First-principles data

r²SCAN run on 4H-Ag, input structure in space group P63/mmc (remark: doubtful: it includes the strain energy of another functional's geometry) finished: energy relative to the fcc structure = -3.45 meV/atom
EAM (force field) run on hcp Al (P6_3/mmc) finished: energy relative to the fcc structure = 27.79 meV/atom
r²SCAN run on hcp Ni (P63/mmc) finished: energy relative to the fcc structure = 42.61 meV/atom, Poisson's ratio (Hill average) = 0.317, longitudinal speed of sound in a polycrystal = 5.951 km/s, transverse speed of sound in a polycrystal = 3.083 km/s, elastic Debye temperature = 468.5 K; vs experiment: Ni (Fm-3m): transverse speed of sound = 3 km/s (polycrystal, 295 K); Ni (fcc, Fm-3m): Poisson's ratio = 0.3; Ni (phase not stated): longitudinal speed of sound = 6.04 km/s (bulk (plate) velocity), Debye temperature = 450 K (low temperature limit)
r²SCAN run on hcp Li (P63/mmc) (remark: doubtful: it includes the strain energy of another functional's geometry) finished: energy relative to the fcc structure = 0.30 meV/atom